Formula & Space group & Case & experiment & Method & Result \\
\hline
NbInPb$_2$O$_6$ & R3 & - & - & HSE06 & magnetization M 0.00 μB per atom \\
YLiRb$_2$Cl$_6$ & Fm$\bar{3}$m & - & - & r2SCAN+rVV10 & calculated band-gap energy 5.44 eV \\
CuCaH$_3$ & Pm$\bar{3}$m & - & - & r²SCAN & logarithmically averaged phonon energy ħω_log 73.5 meV; electron–phonon coupling constant times mean square phonon energy in r2SCAN 1921 meV² \\
LiThCuP2 & P3m1 & - & - & LDA & atomic volume 17.8 A^3/atom \\
AcTeSe & P4bm & - & - & r2SCAN+rVV10, from the optical spectrum & plasma frequency ω$_p$ of the free electrons 2.44 eV \\
ScHf3B2N3 & P3m1 & - & - & PBEsol, at 300 K with vibrations & atomic volume at 300 K with phonon contributions (PBEsol) 10.89 A^3/atom \\
Ti$_3$Sb & Cmme & - & Ti3Sb (Pm-3n): volume = 17.76 Å³/atom (diffraction) & r²SCAN & atomic volume 18.0 A^3/atom \\
Bi$_2$LaO$_4$I & P4/mmm & temperature: 300 & - & Boltzmann equation in r2SCAN & directionally averaged lattice thermal conductivity κ$_L$ at 300 K from the r2SCAN phonon BTE 4.90 W m-1 K-1 \\
CaNbVO6 & P1 & - & - & PBEsol & atomic volume 12.8 A^3/atom \\
Pb$_2$CaRaF$_8$ & P4/mmm & - & - & r²SCAN & ε$_∞$ 2.73; lowest optic-mode frequency ω$_{opt}$,min 51 1/cm; maximum vibrational wavenumber 361 1/cm \\
alpha-NaFeO2-type HfSrN$_2$ & R$\bar{3}$m & - & - & r2SCAN+rVV10 & density 8.63 g/cm^3; energy relative to competing phases -90 meV/atom; cohesive energy 6.23 eV per atom \\
TaTi$_2$Ge$_2$ & P4/mbm & - & - & r²SCAN & enthalpy of formation -0.65 eV per atom \\